DFT results

| Compound | Space group | System | Method | Theoretical band-gap energy [eV] | experiment |
|---|---|---|---|---|---|
| calcium monoselenide (CaSe) | P6_3/mmc | - | GW (G0W0 from HSE06) | 3.4 | CaSe (NaCl structure, Fm-3m): band gap = 3.85 eV (2 K, indirect, X-Gamma) |
| herzenbergite (stannous sulfide) | - | -1.6% biaxial strain in the (001) plane | LC-ωPBE | 5.3 | unstrained SnS (Pnma): band gap = 1.08 eV (300 K, optical absorption) |
| Ca2Co3NiSi4 | C222 | - | BEEF-vdW | 0.0 | - |
| Hf2Sn3S2Se8 | P3m1 | - | HSE06+D3 | 1.2 | - |
| CaBiSe2Br | C2/m | +1.5% biaxial strain in the (001) plane | AM05 | 1.4 | - |
| MgPb4SSe4 | I4/m | at 1.5 GPa | HSE06 | 1.3 | - |
| germanium oxide (GeO2) | C2/m | -0.5% uniaxial strain along [001] | DD-RSH-CAM+SOC | 9.4 | unstrained GeO2 (rutile, P42/mnm): band gap = 4.6 eV (single crystal, spectroscopic ellipsometry) |
| AgAu3Bi4O8 | R-3m | - | GW (G0W0 from r²SCAN) | 1.3 | - |
| Zn3CuSe4 | P-43m | - | LDA | 0.0 | - |
| In2Al3As3P2 | Imm2 | - | TPSSh | 1.8 | - |
| Ga3Al5N8 | P1 | P1 order with 58% unlike pairs | PBE0@PBE | 5.3 | - |
| Pb3GeO | Pm-3m | - | HSE06 | 0.0 | - |